Calculations on a N-for-As substitution (NAs) (next to 3 Ga and 1 In) in ordered In0.25Ga0.75As0.5Sb0.5 in #160 (N doping level: 12.5%) with GGA-PBE yield a density of states within about 0.4 eV of the Fermi energy of 0.122 states/eV per atom.
Calculations on Ta3Mo3Al2C4 in P3m1 with GGA-PBE yield a density of states within about 0.4 eV of the Fermi energy of 0.429 states/eV per atom.
With GGA-PBE, we obtain for L12 ScPt3 in Pm-3m (remark: doubtful) a density of states within about 0.4 eV of the Fermi energy of 0.630 states/eV per atom.
Calculations on a Pd-for-Al substitution (PdAl) in CsCl-type AlSc (1 in every 16 substituted) with r2SCAN+SOC yield a density of states within about 0.4 eV of the Fermi energy of 0.513 states/eV per atom.
Calculations on As substituting for Te in HfZrSe3Te in P3m1 (1 in 4) with LDA yield a density of states within about 0.4 eV of the Fermi energy of 0.243 states/eV per atom.
Calculations on a Ga-for-Pt substitution (GaPt) (next to 2 Ge, 2 Ni, 2 Pt and 4 Si) in NiPtGeSi in #6 (1 in every 8 substituted) with GGA-PBE yield a density of states within about 0.4 eV of the Fermi energy of 0.374 states/eV per atom.
Calculations on a neutral Ru-site vacancy (VRu) (next to 1 Nb, 8 Ru and 3 Ta) in ordered Ta0.5Nb0.5Ru3 in #12 (supercell of 32 atoms) with LDA yield a density of states within about 0.4 eV of the Fermi energy of 1.022 states/eV per atom.
Calculations on an In-for-Ta substitution (InTa) in TaWS2Se2 in #187 (1 in every 4 substituted) with LDA yield a density of states within about 0.4 eV of the Fermi energy of 0.286 states/eV per atom.
Calculations on Mn6MgGe6 in #191 with r2SCAN+rVV10 yield a density of states within about 0.4 eV of the Fermi energy of 0.431 states/eV per atom, a spin polarization around the Fermi energy of -18.71 % and a maximum local spin moment of 2.532 μ_B. In the lab, it shows an ordered moment of 2.02 μB (for Mn, 1.4 K, neutron powder diffraction).
With LAK, we obtain for a neutral Sr-site vacancy (VSr) in MgCu2-type Al2Sr (supercell of 24 atoms) a density of states within about 0.4 eV of the Fermi energy of 0.503 states/eV per atom.
Calculations on Ag6ScZr in #187 with GGA-PBEsol yield a density of states within about 0.4 eV of the Fermi energy of 0.740 states/eV per atom.
With GGA-PBE, we obtain for a neutral Cu-site vacancy (VCu) in L12 Pt3Cu in #221 (supercell of 32 atoms) a density of states within about 0.4 eV of the Fermi energy of 0.896 states/eV per atom.
With GGA-PBE, we obtain for a (10-10)-oriented surface of hcp Zn (11.4 Å thick film) a density of states within about 0.4 eV of the Fermi energy of 0.282 states/eV per atom.
With r²SCAN, we obtain for P substituting for S (next to 3 Zr) in ZrVS4 in P-6m2 (under +1% of biaxial strain in the (0001) plane, 1 in 16) a density of states within about 0.4 eV of the Fermi energy of 0.298 states/eV per atom, a spin polarization around the Fermi energy of 17.65 %, a total spin magnetic moment of the cell of 4.754 μ_B and a maximum local spin moment of 1.109 μ_B.
Calculations on a neutral C-site vacancy (VC) (site 1 of 2) in Ta2HfC3 in #71 (supercell of 30 atoms) with r²SCAN yield a density of states within about 0.4 eV of the Fermi energy of 0.262 states/eV per atom.
With PBE+D3(BJ), we obtain for a neutral Ta-on-Mo antisite (site 1 of 2) in TaWMo2S8 in Pmm2 (24-atom cell) (remark: doubtful) a density of states within about 0.4 eV of the Fermi energy of 0.339 states/eV per atom.
With GGA-PBE, we obtain for an O-for-S substitution (OS) in Pd4S in #114 (1 in every 8 substituted) a density of states within about 0.4 eV of the Fermi energy of 0.672 states/eV per atom.
Calculations on PtTiSe4 in #12 with vdW-DF2 yield a density of states within about 0.4 eV of the Fermi energy of 0.378 states/eV per atom.
With GGA-PBEsol, we obtain for a neutral Ta-site vacancy (VTa) in MoW2TaN4 in #156 (supercell of 32 atoms) a density of states within about 0.4 eV of the Fermi energy of 0.492 states/eV per atom.
Calculations on a Sb-for-W substitution (SbW) in a sheet of WTaSe4 (Sb doping level: 16.7%) with GGA-PBE yield a density of states within about 0.4 eV of the Fermi energy of 0.342 states/eV per atom.
Calculations on a Sn-for-Ge substitution (SnGe) in NiPdGeSi in #25 (Sn doping level: 25%) with MS2 yield a density of states within about 0.4 eV of the Fermi energy of 0.283 states/eV per atom.
Calculations on a N-for-H substitution (NH) in RhLi4H4 in #87 (1 in every 16 substituted) with r²SCAN yield a density of states within about 0.4 eV of the Fermi energy of 0.124 states/eV per atom.
Calculations on a Hf-for-Zr substitution (HfZr) (next to 6 N) in Zr4CN3 in #166 (Hf doping level: 25%) with GGA-PBEsol yield a density of states within about 0.4 eV of the Fermi energy of 0.299 states/eV per atom.
Calculations on orthorhombic NiGe with GGA-PBEsol yield a density of states within about 0.4 eV of the Fermi energy of 0.315 states/eV per atom.